First-principles data

Task: estimate the r²SCAN+SOC result for rhombohedral C1 Ga13 N1 (space group R3m).
Answer: formation energy 0.08 eV/atom

Task: estimate the r2SCAN result for the (110) facet of tetragonal In1 Mg3 Zn2 (space group P4/mmm) (9.2 Å film).
Answer: mean distance to the nearest neighbour 2.851 Å, distance between the film's outermost nuclei 7.849 Å and shortest distance between two atoms 2.777 Å

Q: What does r²SCAN+SOC give for the (100) facet of monoclinic Pt2 Sn1 Sr2 (space group C2/c) (9.8 Å film) (remark: doubtful)?
A: The density of states within about 0.2 eV of the Fermi level is 0.352 states/eV per atom.

Task: estimate the LDA result for the (11-20) facet of trigonal At1 Co1 O6 Ra1 (space group P312) (5.2 Å film).
Answer: electron affinity 5.22 eV

Q: What does HSE06 give for Rh substituting for Fe in K2FeC4O4 (space group Fddd) (1 in 4)?
A: The computed widest gap near the Fermi level is 2.778 eV, the computed gap between filled and empty levels is 0.000 eV, the net spin moment of the cell is 1 μB and the largest spin moment on one atom is 0.082 μB.

Task: estimate the HSE06 result for monoclinic Ag2 Ge1 In2 Se6 (space group Cc).
Answer: computed widest gap near the Fermi level 1.449 eV and computed gap between filled and empty levels 1.449 eV
When it is measured, the band gap is 1.62 eV (100 K, optical absorption edge).

Q: What does LDA give for rhombohedral Cd1 Pb3 S2 Se2 (space group R-3m) (remark: doubtful: it includes the strain energy of another functional's geometry)?
A: The formation energy is -0.52 eV/atom.

Q: What does HSE06 give for antimony at the tellurium position (5-fold site) in monoclinic Cs1 Rb1 Te3 (space group Cc) (1 in 18)?
A: The computed widest gap near the Fermi level is 0.751 eV, the computed gap between filled and empty levels is 0.751 eV, the net spin moment of the cell is 1 μB and the largest spin moment on one atom is 0.357 μB.

Q: What does PBEsol+D3 give for a 2D slab of orthorhombic Au1 Ga1 Te2 (space group Ibam) (1 layer)?
A: The electron affinity is 3.94 eV.

Q: What does PET-OMat-S+D3(BJ) (machine-learned potential) give for Se substituting for S (site 2 of 3) in Y3CuGeS7 (space group P63) (1 in 28)?
A: The substitution energy is 0.58 eV.

Task: estimate the r²SCAN+D3(BJ) result for cadmium at the yttrium position in γ-Y2Si2O7 (1 in 8) (remark: doubtful: the cell isn't fully relaxed).
Answer: net spin moment of the cell 1 μB and largest spin moment on one atom 0.178 μB

Task: estimate the PBEsol result for tellurium at the chlorine position (site 1 of 2) in monoclinic Au1 Cl2 Cs4 H1 (space group P2/m) (1 in 8).
Answer: substitution energy 3.32 eV